{"formula": "Sr2TiSnO6", "sg": "P4/mmm", "xc": "GGA-PBEsol", "calculated smallest direct gap [eV]": 3.149}
{"formula": "ordered W0.5Mo0.5S2", "sg": "Pm", "case": "-1% (001) biaxial strain", "xc": "HSE06@PBE", "calculated band gap [eV]": 1.4, "experiment": "unstrained W0.5Mo0.5S2 (alloy, P63/mmc): band gap 1.4 eV (photoluminescence at ambient conditions)"}
{"formula": "HfIr2NiSi4", "sg": "Pm", "xc": "PET-OMat-S (machine-learned potential)", "shear modulus (Hill average) [GPa]": 38.91, "Young's modulus (Hill average) [GPa]": 108.2, "Poisson's ratio (Hill average)": 0.391, "longitudinal speed of sound in a polycrystal [km/s]": 4.645, "transverse speed of sound in a polycrystal [km/s]": 1.969, "elastic Debye temperature [K]": 267.6}
{"formula": "CrFeCl4", "sg": "Cm", "case": "(001)-plane biaxial strain: +2.4%, cell clamped out of plane", "xc": "rev-vdW-DF2", "mean distance to the nearest neighbour [Å]": 2.435, "shortest distance from Fe to its first shell of neighbours [Å]": 2.472, "longest distance from Fe to its first shell of neighbours [Å]": 2.533}
{"formula": "CuInSn", "sg": "I4mm", "xc": "MS2", "remark": "doubtful: it includes the strain energy of another functional's geometry", "energy of formation [eV per atom]": 0.1}
{"formula": "MoSeTe", "sg": "Amm2", "xc": "GGA-PBEsol", "remark": "doubtful: it includes the strain energy of another functional's geometry", "energy relative to the Pm order [meV/atom]": 8.224}
{"formula": "KCu4As2", "sg": "R-3m", "case": "(0001)-plane biaxial strain: +3%, cell clamped out of plane", "xc": "PW91", "density of states within about 0.2 eV of the Fermi level [states/eV per atom]": 0.336, "energy relative to the unstrained cell [meV/atom]": 18.53, "mean in-plane stress, positive in tension [GPa]": 4.958}
{"formula": "ordered Zr0.75Ti0.25O2", "sg": "I-42m", "case": "-1% (001) biaxial strain", "xc": "GGA-PBE", "strain normal to the (001) plane [%]": 0.670}
{"formula": "Hf2ZrNbO8", "sg": "Pmm2", "xc": "GGA-PBEsol", "volume [Å³ per atom]": 11}
{"formula": "CaHg2SnO5", "sg": "P3m1", "xc": "r²SCAN+D3(BJ)", "density [g/cm³]": 8.967, "mean distance to the nearest neighbour [Å]": 2.304, "lattice constant a [Å]": 3.433, "lattice constant c [Å]": 11.61, "mean distance from the Ca site to its 6 nearest neighbours [Å]": 2.394}
{"formula": "rhombohedral LiMnO2", "sg": "R-3m", "xc": "GGA-PBE", "remark": "not the ground state", "net moment [μB per atom]": 1.0}
{"formula": "W2TiMoSe8", "sg": "Pmm2", "case": "+1% biaxial strain in the (010) plane", "xc": "r²SCAN+D3(BJ)", "longest distance from W to its first shell of neighbours [Å]": 2.542, "strain normal to the (010) plane [%]": -0.434}
{"formula": "HfTaWN3", "sg": "Imm2", "xc": "SevenNet-0 (machine-learned potential)", "remark": "doubtful: it relaxed to a cell whose proportions differ from the given one's by over 8%", "energy of formation [eV per atom]": -0.9}
{"formula": "hexagonal NiSe", "sg": "P63/mmc", "case": "at 3 GPa", "xc": "WC", "density of states within about 0.2 eV of the Fermi level [states/eV per atom]": 0.647, "mean Fermi velocity [10⁵ m/s]": 4.246}
{"formula": "Nb2CN", "sg": "R-3m", "xc": "LDA", "density of states within about 0.2 eV of the Fermi level [states/eV per atom]": 0.435}
{"formula": "LiLaV2O7", "sg": "I-4m2", "xc": "r²SCAN", "mean electron mass [electron masses]": 0.50}